PtO2, nanosheet; HSE06; EA: 5.1 eV
Nb3Pt2Al7 (Fmmm); r2SCAN+rVV10 (remark: doubtful: it includes the strain energy of another functional's geometry); formation energy: -0.4 eV per atom
rhombohedral Co5CrO8 (R-3m); r2SCAN; max. atomic spin moment m_s: 2.810 Bohr magnetons
tetragonal Hf2SiN4 (I-42d); PBE0@PBE; calculated lowest direct band-gap energy E_dir: 3.628 eV
rhombohedral Ru2CoPdSi8 (R-3m); SevenNet-0 (machine-learned potential); lowest optical-branch frequency at the BZ center (negative for an imaginary mode): 29.59 cm-1
orthorhombic Cd3CSe (Pmmm); MACE-MPA-0 (machine-learned potential) (remark: doubtful: it relaxed to a cell whose proportions differ from the given one's by over 8%); compression modulus: 50 GPa
hexagonal InGaSeTe (P-6m2), uniaxially strained by +2.4% along [11-20]; PBE+D3(BJ); unit-cell parameter c: 16.58 Å; theoretical density: 5.427 g/cc; mean NN distance: 2.647 Å; distance from selenium to the closest atom in its first coordination shell: 2.554 Å; longest Se bond length in the first coordination shell: 2.581 Å; mean ε_trans: -0.610 %
CaHfTa2O8 (P2), -0.8% uniaxial strain along [001]; optB88-vdW (remark: doubtful); hole conductivity effective mass (directional harmonic mean): 2.529 m_e
Hf2SnO6 (P-3m1); optB88-vdW; hole conductivity effective mass (directional harmonic mean): 0.992 m_e
orthorhombic TaNbN2 (Amm2), uniaxially strained by +1% along [100]; PBEsol; density of states N(E) averaged over approximately E_F ± 0.4 eV: 0.180 states/eV per atom
SrBi (Cmcm), at 6 GPa; PBEsol; longest Sr bond length in the first coordination shell: 3.803 Å; volume change: -13.14 %
GeSSe, nanosheet; HSE03; calculated band gap: 0.6 eV
Ga5Al3P4As4 (Cm); PBEsol; compression modulus: 78 GPa
orthorhombic Ti2TaVSi4 (Pmmm), +1.5% [010] uniaxial strain, lateral dimensions fixed; PBEsol; density of states N(E) averaged over approximately E_F ± 0.2 eV: 0.536 states/eV per atom; strain energy per atom: 1.883 meV/atom; stress along the uniaxial loading direction (positive for tension): 2.683 GPa
orthorhombic NbWCSi (Pmm2); MACE-MPA-0 (machine-learned potential); formation energy: 0.0 eV per atom
rhombohedral FeNiTi2O6 (R3); SevenNet-0 (machine-learned potential); Hill shear modulus: 27.29 GPa; polycrystalline Young's modulus (Hill): 76.55 GPa; elastic stiffness coefficient c11: 214.3 GPa; elastic stiffness coefficient c12: 122.8 GPa; elastic stiffness coefficient c13: 87.43 GPa; elastic stiffness coefficient c33: 172.5 GPa
wurtzite LiF, -2% (0001) biaxial strain; PET-OMAD-S (machine-learned potential); strain energy per atom: 2.498 meV/atom; half-trace of the in-plane stress tensor (compression negative): -2.151 GPa
trigonal GeBi4Te7 (P-3m1), uniaxially strained by -0.5% along [0001]; HSE06; calculated lowest direct band-gap energy E_dir: 0.705 eV [expt.: unstrained GeBi4Te7 (layered, alternating Bi2Te3 quintuple and GeBi2Te4 septuple layers, PbBi4Te7 type, P-3m1): band gap 0.17 eV (single crystal, 23 K, ARPES)]
rhombohedral TiCo (R-3m); LDA (remark: doubtful: it includes the strain energy of another functional's geometry); relative energy vs. the P-6m2 polymorph: -51.25 meV/atom
hexagonal TaMoS4 (P-6m2); vdW-DF-cx; density of states N(E) averaged over approximately E_F ± 0.2 eV: 0.391 states/eV per atom
cubic Ba2TiSnO6 (Fm-3m); MACE-MPA-0 (machine-learned potential); V/N: 14 Å³ per atom
MgCd2S2Se (P3m1); PBE0; calculated band gap: 3.3 eV
marcasite-type FeSe2; PBE (remark: doubtful); calculated lowest direct band-gap energy E_dir: 0.862 eV
monoclinic AlGaNAs (Pc); PET-MAD-S 1.6 (machine-learned potential); lowest optical-branch frequency at the BZ center (negative for an imaginary mode): 70.39 cm-1
trigonal SnSiC2 (P3m1); MACE-MPA-0 (machine-learned potential); V/N: 13 Å³ per atom
tetragonal GeSiS4 (I-4); LDA; calculated lowest direct band-gap energy E_dir: 2.431 eV
zinc-blende InAs (F-43m); AM05; V/N: 29 Å³ per atom [expt.: volume 27.79 Å³/atom (diffraction)]
trigonal TiSi5C6 (P3m1); LDA; V/N: 11 Å³ per atom
orthorhombic Cu6GaPb (Pmm2); PBEsol; formation energy: 0.1 eV per atom
cubic NiSi (Pm-3m), lattice parameters set to NiAl values; PBE; net magnetic moment μ: 0.0 μB/atom
monoclinic Bi4Se3Te3 (C2/m); rev-vdW-DF2; V/N: 32 Å³ per atom
trigonal Mg3HgSTe3 (P3m1); PET-OMat-S (machine-learned potential); compression modulus: 37 GPa